Q: What does DFT (PBEsol) give for scheelite-type CaMoO4 in I41/a (+3% biaxial strain in the (110) plane) (remark: without LO-TO splitting)?
A: The highest optical phonon frequency at Γ is 876 cm-1.
In experiments on unstrained CaMoO4 (I41/a), the highest zone-centre phonon is 877 cm⁻¹ (Raman spectroscopy).

Q: What does DFT (PBEsol) give for Sn4S2SeTe in R3m?
A: The volume is 26.0 Å^3/atom.

Q: What does DFT (r2SCAN) give for SnSi3 in Cm, No. 8 (+1.5% (001) biaxial strain)?
A: The strain-induced change in total energy is 5.144 meV per atom and the mean in-plane normal stress in the tension-positive convention is 2.303 GPa.

Task: estimate the rev-vdW-DF2 result for SbSeS in Cm, No. 8 (remark: doubtful: the cell and its end members may not have kept one structure).
Answer: alloy formation enthalpy from the C2/m parent compounds SbSe2 and SbS2 9.669 meV per atom

Task: estimate the DD-RSH-CAM result for InBN2 in P-4m2, No. 115 (ε_[001] = +3%, uniaxial).
Answer: calculated min. direct gap 1.588 eV

Q: What does DFT (PBEsol) give for Hg4Pb2Se3S3 in P1, No. 1 (+1% (001) biaxial strain)?
A: The min. optical phonon freq. at Γ (imag. as negative) is 16.73 cm-1, the one-third of the trace of the high-frequency dielectric tensor is 9.711 and the static refractive index n(0) averaged over directions is 3.116.

Q: What does DFT (PBEsol) give for Mg2HgSSe2 in P3m1, No. 156?
A: The min. optical phonon freq. at Γ (imag. as negative) is 28.03 cm-1.

Q: What does PET-OMat-S+D3(BJ) (machine-learned potential) give for Ca6SSe5 in C2/m, No. 12?
A: The isotropic shear modulus μ (Hill approximation) is 36.53 GPa, the Hill-averaged Young's modulus is 89.99 GPa, the maximum zone-centre phonon frequency ω_max of the modelled cell is 263.3 cm-1, the Poisson's ratio (Voigt–Reuss–Hill average) is 0.232, the polycrystalline P-wave velocity is 5.306 km/s and the transverse wave speed cT in a polycrystalline solid is 3.136 km/s.

Q: What does DFT-LDA give for L12 Rh3Ti?
A: The volume is 13.4 Å^3/atom.
Experiment gives Rh3Ti (Pm-3m) a volume of 13.96 Å³/atom (diffraction).

Q: What does OFR2 give for Au2RbCs in P4/mmm, No. 123?
A: The conduction-band effective mass is 0.25 m0.

Task: estimate the DFT (PBEsol) result for BaScSiF in P4/nmm (remark: without LO-TO splitting).
Answer: highest optical phonon frequency at Γ 311 cm-1

Task: estimate the hybrid DFT (HSE06) result for tetragonal NbYO4 (+2.4% (001) biaxial strain).
Answer: calculated VBM–CBM gap 5.37 eV
Experiment gives unstrained NbYO4 (monoclinic fergusonite, C2/c) a band gap of 4.55 eV (powder, UV-vis diffuse reflectance).

Q: What does HISS give for ZnRuNbHf in I4/mmm, No. 139 ([001]–[110] shear strain: +1.12%)?
A: The calculated VBM–CBM gap is 0.00 eV.

Task: estimate the AM05 result for Pt3PdZr4Ge4 in P-43m, No. 215.
Answer: harmonic mean of the directional hole effective masses 0.431 m0

Task: estimate the DFT (r2SCAN) result for CdB2O4 in Cccm, No. 66 (ε_[100] = +0.8%, uniaxial).
Answer: unit-cell edge length a 4.067 Å, b 8.049 Å, c 8.064 Å, crystal density 4.983 g cm⁻³, avg. NN distance rNN 1.609 Å and minimum first-shell coordination distance d_min of B 1.467 Å

Task: estimate the DFT (r2SCAN) result for Sr2SiO4 in P21/m, No. 11 (pressurized to 4 GPa).
Answer: unit-cell edge length a 5.408 Å, b 5.559 Å, c 6.928 Å, crystal density 4.535 g cm⁻³, avg. NN distance rNN 1.868 Å and average Si-site bond length (4 nearest neighbors) 1.631 Å
Measurements on Sr2SiO4 (orthorhombic, Pnma) at ambient pressure find a density of 4.5 g/cm³ (298 K).

Task: estimate the PET-OMat-S (machine-learned potential) result for InPdAuLa in R3m, No. 160.
Answer: isotropic shear modulus μ (Hill approximation) 19.31 GPa, Hill-averaged Young's modulus 53.10 GPa, single-crystal elastic constant C11 103.9 GPa, single-crystal elastic constant C12 73.22 GPa, single-crystal elastic constant C13 53.10 GPa and single-crystal elastic constant C33 82.50 GPa

Q: What does DFT (PBEsol) give for SiC in Cm, No. 8 (pressurized to 3 GPa) (remark: without LO-TO splitting)?
A: The highest optical phonon frequency at Γ is 1086 cm-1.
In the lab, SiC (3-layer polytype, F-43m) at ambient pressure shows a highest zone-centre phonon of 795 cm⁻¹ (Raman).

Q: What does DFT (r2SCAN) give for Ba2Sr2As2O in I4/mmm?
A: The single-crystal elastic constant C13 is 22.61 GPa, the single-crystal elastic constant C33 is 85.65 GPa, the single-crystal elastic constant C44 is 23.78 GPa, the Poisson's ratio (Voigt–Reuss–Hill average) is 0.232, the polycrystalline P-wave velocity is 4.231 km/s and the transverse wave speed cT in a polycrystalline solid is 2.498 km/s.

Q: What does OFR2 give for Al2CuBa2 in R-3m, No. 166?
A: The volume is 32.0 Å^3/atom.

Q: What does EAM (force field) give for Pd4Au in I4/mmm, No. 139?
A: The volume is 15.5 Å^3/atom.

Task: estimate the TASK result for VZnAgSO3 in P1, No. 1.
Answer: conduction-band effective mass 1.68 m0

Q: What does DFT (PBEsol) give for HgMg4STe4 in R3m, No. 160?
A: The E_f is -0.76 eV/atom.

Q: What does PET-OMAD-S+D3(BJ) (machine-learned potential) give for Li5VO5 in C2/m?
A: The min. optical phonon freq. at Γ (imag. as negative) is -373.9 cm-1.

Task: estimate the OFR2 result for Y2La3Mg in P4/mmm, No. 123 (ε_[110] = +1.5%, uniaxial).
Answer: electronic density of states near the Fermi level (within about 0.2 eV) 1.466 states/eV per atom, strain-induced change in total energy 0.505 meV per atom and σ (uniaxial, tension positive) 0.317 GPa

Q: What does HISS+SOC give for Cu3Sr2O5 in Cmmm, No. 65?
A: The volume is 13.0 Å^3/atom.

Q: What does hybrid DFT (HSE06) give for Zr2Si2TeSe in P4mm?
A: The volume is 20.3 Å^3/atom.

Task: estimate the SevenNet-l3i5 (machine-learned potential) result for VNbNiO6 in P1, No. 1 (remark: doubtful).
Answer: min. optical phonon freq. at Γ (imag. as negative) 84.24 cm-1

Q: What does DFT (r2SCAN) give for In in Cmcm, No. 63?
A: The electronic density of states near the Fermi level (within about 0.2 eV) is 0.453 states/eV per atom, the orientationally averaged unscreened plasma frequency is 10.19 eV, the mean ρ0 × λ over crystal directions is 7.425 10⁻¹⁶ Ω m² and the ΔE (vs. I4/mmm phase) is 13.01 meV per atom.
In the lab, In (I4/mmm) shows a plasma energy of 10.9 eV (unrestricted Drude plus two-Lorentz fit).

Q: What does SCAN give for L12 PbPt3?
A: The volume is 16.7 Å^3/atom.
When it is measured, the volume is 16.71 Å³/atom (diffraction).

Task: estimate the WC result for SnNiPtSc in F-43m, No. 216.
Answer: volume 16.3 Å^3/atom

Task: estimate the PET-MAD-S 1.6+D3(BJ) (machine-learned potential) result for C3BrN in P21/m, No. 11 (pressurized to 2 GPa).
Answer: min. optical phonon freq. at Γ (imag. as negative) 39.62 cm-1